[DFT (PBEsol)] gallium phosphide (GaP), +1.6% biaxial strain in the (001) plane, other dimensions held: mean electron effective mass = 0.33 electron masses [measured: GaP (F-43m): electron mass = 0.25 m_e (n-type, cyclotron mass, B along [100], pulsed-field cyclotron resonance)]
[DFT (r2SCAN)] nickel titanium sulfide (Ni3Ti2S2) [#166]: formation energy = -0.51 eV per atom
[HSE06@PBE] zinc-blende ZnS: calculated band gap = 3.40 eV [measured: band gap = 3.7 eV (zinc blende)]
[DFT (PBEsol)] intermetallic Nb6GaSn [#200] (remark: doubtful: the cell and its end members may not have kept one structure): energy of mixing from Nb3Sn and Nb3Ga in the Pm-3n structure = 14.42 meV/atom
[MACE-MPA-0 (machine-learned potential)] hafnium tungsten nitride (HfWN) [#156]: bulk modulus = 221 GPa
[WC] lithium barium fluoride (LiBaF3) [#221]: volume = 12.6 Å³ per atom
[CHGNet 0.3.0 (machine-learned potential)] antifluorite Mg2Si, -2.25% uniaxial strain along [110]: energy relative to the unstrained cell = 0.650 meV/atom, uniaxial stress, positive in tension = -0.423 GPa
[PET-OMat-S (machine-learned potential)] titanium tantalum carbide (TiTa2C3) [#164]: volume = 10.9 Å³ per atom
[PET-OMAD-S (machine-learned potential)] W4Nb [R-3m]: bulk modulus = 265 GPa
[PW91] Be [#194]: volume = 7.9 Å³ per atom [measured: volume = 8.11 Å³/atom (diffraction)]
[DFT (PBEsol)] rock-salt CsF: hole mass (harmonic mean over directions) = 1.820 m_e
[DFT (PBEsol)] potassium telluride (K2Te) [#225]: volume = 44.3 Å³ per atom [measured: volume = 46.50 Å³/atom (diffraction)]
[DFT (PBE)] bcc K, at 4 GPa: volume = 45.6 Å³ per atom [measured: K (Im-3m) at ambient pressure: volume = 71.77 Å³/atom (66 K, diffraction)]
[DFT (r2SCAN)] loellingite FeAs2: density = 7.599 g/cm³, mean distance to the nearest neighbour = 2.359 Å, lattice constant a = 5.251 Å, lattice constant b = 5.964 Å, lattice constant c = 2.870 Å, mean distance from the Fe site to its 6 nearest neighbours = 2.360 Å [measured: density = 7.4 g/cm³ (loellingite), a = 5.268, b = 5.963, c = 2.901 Å (diffraction, on the paper's own axes)]
[vdW-DF] NaNCO [#160], +2% biaxial strain in the (11-20) plane: energy relative to the unstrained cell = 2.639 meV/atom, mean in-plane stress, positive in tension = 1.369 GPa
[DFT (PBEsol)] ordered Mo0.5W0.5C [#166]: volume = 10.2 Å³ per atom
[WC] scandium aluminum arsenide (ScAlAs2) [#156]: calculated smallest direct gap = 1.599 eV
[GW (G0W0@PBE)] MgZn2O3 [I-4m2], +2% biaxial strain in the (100) plane: calculated band gap = 2.78 eV [measured: MgZn2O3 (alloy, P63mc): band gap = 3.99 eV (film, optical transmission)]
[PET-MAD-S 1.6 (machine-learned potential)] hexagonal close-packed Lu: lowest optical phonon at the zone centre (negative if imaginary) = 51.11 cm⁻¹
[DFT (PBE)] B1 LiBr, at 5 GPa: volume = 18.1 Å³ per atom [measured: LiBr (Fm-3m) at ambient pressure: volume = 20.81 Å³/atom (diffraction)]
[DFT (PBEsol)] intermetallic RhCuAl2 [#123] (remark: doubtful): electron-phonon coupling constant λ = 0.419
[optB88-vdW] indium silver antimonide (InAg2Sb) [#187]: calculated band gap = 0.00 eV
[DFT (r2SCAN)] NiCuAl2 [P4/mmm]: volume = 12.3 Å³ per atom
[DFT (PBEsol)] aluminum nitride (AlN), +1.5% biaxial strain in the (0001) plane: longitudinal speed of sound in a polycrystal = 10.34 km/s, transverse speed of sound in a polycrystal = 6.059 km/s, elastic Debye temperature = 907.8 K [measured: unstrained AlN (P63mc): longitudinal speed of sound = 10.4 km/s, transverse speed of sound = 6.27 km/s (ceramic, hot pressed, 1% porosity); unstrained AlN (wurtzite, P63mc): Debye temperature = 680 °C, or 953 K]